C9H7NaO7 (P-1): calculated and measured properties

### Volume
| source | value | notes |
|---|---|---|
| r2SCAN meta-GGA | 9.997 Å³/atom | calculated |
| r²SCAN+rVV10 | 9.55 Å³/atom | calculated |
| r²SCAN+D3(BJ) | 9.657 Å³/atom | calculated |
| PET-OMAD-S (machine-learned potential) | 10.18 Å³/atom | calculated |
| DFT (PBEsol) | 10.15 Å³/atom | calculated |
| lab | 10.08 Å³/atom | 296 K, diffraction |